2H-CuGaO2 (P63/mmc, No. 194), (0001) biaxial strain, ε = +1%; GGA-PBE; average volume per atom: 11.6 Å3/atom; vs lab value: unstrained CuGaO2 (R-3m): volume = 11.32 Å³/atom (diffraction)
β-H2CoO2, (0001) biaxial strain, ε = -0.5%; rev-vdW-DF2; average volume per atom: 7.7 Å3/atom
RbLaSn2O6 (P4/mmm, No. 123), (100) biaxial strain, ε = +1.5%; MACE-MPA-0 (machine-learned potential); average volume per atom: 14.3 Å3/atom
TaNiAl2 (I-4m2, No. 119), +1% strain applied along the [110] axis; PET-MAD-S 1.6 (machine-learned potential); average volume per atom: 14.5 Å3/atom
CdHgTe2 (P-4m2), at 1 GPa; Stillinger-Weber (force field); average volume per atom: 33.1 Å3/atom
Li3TaNb2O9 (Cm, No. 8); GGA-PBEsol; average volume per atom: 12.3 Å3/atom
ordered Mo0.5W0.5N (P4/mmm, No. 123); GGA-PBEsol; average volume per atom: 9.9 Å3/atom
RbAgO (I4/mmm); SevenNet-0+D3(BJ) (machine-learned potential); average volume per atom: 24.5 Å3/atom; vs lab value: volume = 23.74 Å³/atom (diffraction)
Fe2PtNi (Cmmm, No. 65), (010) biaxial strain, ε = -1.5%; EAM (force field); average volume per atom: 11.7 Å3/atom
Ba2TiZrO6 (P4/mmm, No. 123); rigid-ion Morse (force field); average volume per atom: 13.9 Å3/atom
In3GaTeSe3 (P3m1), +2% uniaxial strain along [11-20]; MACE-MPA-0+D3(BJ) (machine-learned potential); average volume per atom: 30.2 Å3/atom
β-Si3N4 (P63/m), started as P63/m; PET-OMAD-S+D3(BJ) (machine-learned potential); average volume per atom: 10.4 Å3/atom; vs lab value: volume = 10.39 Å³/atom (150 K, diffraction)
In2F (P-3m1, No. 164); GGA-PBE; average volume per atom: 21.8 Å3/atom
PtPdNi2Ge4 (Pm, No. 6), -3% strain applied along the [001] axis; MACE-MPA-0 (machine-learned potential); average volume per atom: 15.2 Å3/atom
Si2CGe (P3m1), +1.6% biaxial strain in the (11-20) plane; GFN1-xTB (tight binding); average volume per atom: 16.9 Å3/atom
SrPbF4 (P4/mmm, No. 123); GGA-PBE; average volume per atom: 17.5 Å3/atom
cubic Laves phase ZrV2, (001) biaxial strain, ε = -1.2%; GGA-PBEsol; average volume per atom: 15.9 Å3/atom; vs lab value: unstrained ZrV2 (Fd-3m): volume = 17.15 Å³/atom (diffraction)
PdSi (Pm-3m, No. 221), under 1.5 GPa; r2SCAN meta-GGA; average volume per atom: 13.9 Å3/atom; vs lab value: PdSi (Pnma) at ambient pressure: volume = 14.65 Å³/atom (diffraction)
InGa5P3As3 (Cm, No. 8), (001) biaxial strain, ε = -0.75%; PET-OMat-S (machine-learned potential); average volume per atom: 23.0 Å3/atom
Li6CuCrF12 (R-3, No. 148); PBE+U; average volume per atom: 10.7 Å3/atom
MgAgAl2 (P-6m2, No. 187), under 6 GPa; PET-MAD-S 1.6 (machine-learned potential); average volume per atom: 20.8 Å3/atom
Cs2Pb2Cl3Br3 (P4mm, No. 99); GGA-PBEsol; average volume per atom: 38.0 Å3/atom
B2 PdCu (Pm-3m); MACE-MPA-0 (machine-learned potential); average volume per atom: 13.8 Å3/atom; vs lab value: volume = 13.34 Å³/atom (diffraction)
BAlN2 (C2, No. 5); GGA-PBE; average volume per atom: 9.1 Å3/atom
KAg2BN2 (I4/mmm, No. 139); RPBE; average volume per atom: 16.6 Å3/atom
Ba4ScNbSe8 (C2/m, No. 12); PET-MAD-S 1.6 (machine-learned potential); average volume per atom: 30.6 Å3/atom
K2CoZnF6 (P4/mmm, No. 123); PBE+U; average volume per atom: 14.0 Å3/atom
AuAlS2 (R3m, No. 160); GGA-PBE; average volume per atom: 23.1 Å3/atom
D03 Fe3Ni, under 12 GPa; GGA-PBEsol; average volume per atom: 10.5 Å3/atom
ErMnIn3 (P4/mmm, No. 123); GGA-PBE; average volume per atom: 22.5 Å3/atom
YScNb2O8 (P2, No. 3); GGA-PBEsol; average volume per atom: 11.6 Å3/atom
Mn2PtPd5 (P4/mmm, No. 123); PET-OMat-S (machine-learned potential); average volume per atom: 15.1 Å3/atom